DFT results

GW (G₀W₀@PBEsol) run on ordered Ga₀.₇₅Al₀.₂₅N (P3m1), +1.6% uniaxial deformation along [0001], cell otherwise fixed finished: computed energy gap = 3.41 eV; vs lab value: Ga0.75Al0.25N (alloy, amorphous): optical gap = 4.1 eV (film, from transmission cutoff near 300 nm, UV-visible transmission)
DFT-PBEsol run on beta-NaFeO2-type MgSiN₂, +2% uniaxial deformation along [100], cell otherwise fixed finished: computed energy gap = 3.78 eV; vs lab value: unstrained MgSiN2 (wurtzite-type superstructure, orthorhombic, Pna21): band gap = 5.6 eV (powder, X-ray absorption and emission spectroscopy)
DFT-r2SCAN run on CrAuO₂ (R3̄m), P = 10 GPa finished: computed energy gap = 0.99 eV
DFT (LDA) run on ScGa3O6 (Cm), +3% biaxial strain in the (001) plane finished: computed energy gap = 2.09 eV
DFT-PBE run on InPS₂ (P6̄m2) finished: computed energy gap = 0.00 eV
vdW-DF-cx run on ordered W₀.₂₅Mo₀.₇₅Se₀.₅Te₁.₅ (Cm) finished: computed energy gap = 0.68 eV
HSE06@PBE run on orthorhombic ZnGeN₂ (Pna2₁), +1.2% equibiaxial strain in (010) finished: computed energy gap = 2.86 eV; vs lab value: unstrained ZnGeN2 (Pna21): band gap = 3.2 eV
DFT-r2SCAN run on Rb₂Pt₃S₄ (Fmmm) finished: computed energy gap = 1.61 eV
DFT-HSE06 run on rock-salt GeS (Fm-3m) (remark: doubtful: the step to a band edge, which was taken from another method's bands, may not hold here) finished: computed energy gap = 0.00 eV; vs lab value: GeS (orthorhombic, Pnma): band gap = 1.65 eV (direct)
HSE06@PBE run on ordered ZrGe₀.₅Si₀.₅O₄ (I4̄), +1.6% uniaxial deformation along [100], cell otherwise fixed finished: computed energy gap = 5.87 eV
HSE06@PBE run on ZrGeO4 (I41/a), +2.25% uniaxial strain along [001], other dimensions held finished: computed energy gap = 5.88 eV
DFT-PBEsol run on TiNbCo6 (P-6m2) finished: computed energy gap = 0.00 eV
GW (G₀W₀@PBE) run on ZnO (F4̄3m), -1% equibiaxial strain in (111) finished: computed energy gap = 1.69 eV; vs lab value: unstrained ZnO (zinc blende, F-43m): band gap = 3.27 eV
DFT-PBEsol run on YH₃ (Pm3̄m) finished: computed energy gap = 2.26 eV; vs lab value: YH3 (P-3c1): band gap = 2.45 eV
GW (G₀W₀@PBE) run on InGaAlP₃ (P3m1) finished: computed energy gap = 1.89 eV
HSE06@PBE run on Be₂ZnF₆ (C222), +2.4% equibiaxial strain in (001) finished: computed energy gap = 8.39 eV
DFT-HSE06 run on ordered Hf₀.₇₅Zr₀.₂₅Se₂ (C2/m) (remark: doubtful: the step to a band edge, which was taken from another method's bands, may not hold here) finished: computed energy gap = 0.00 eV
DFT-PBE run on PbGeP₂ (R3m) finished: computed energy gap = 0.15 eV
DFT-HSE06 run on ordered AlSb₀.₇₅As₀.₂₅ (Amm2), (001)-plane biaxial strain: +1.6%, cell clamped out of plane finished: computed energy gap = 0.87 eV
HSE06@PBE run on calcite-type InBO3 (R-3c), -1% biaxial strain in the (0001) plane finished: computed energy gap = 4.73 eV; vs lab value: unstrained InBO3 (R-3c): band gap = 5.4 eV (powder)
DFT-PBE run on anatase TiO₂ (I4₁/amd), under +1.5% shear between [110] and [001] finished: computed energy gap = 2.16 eV; vs lab value: unstrained TiO2 (anatase, I41/amd): band gap = 3.3 eV (298 K, stated as direct)
PW91 run on TiCoNiAl (P4mm) finished: computed energy gap = 0.00 eV
DFT (LDA) run on VSnS₄ (P3m1), constrained to the VSnSe₄ lattice finished: computed energy gap = 0.00 eV
GW (G₀W₀@LDA) run on HfO2 (P42/nmc) finished: computed energy gap = 6.45 eV; vs lab value: HfO2 (P21/c): band gap = 5.9 eV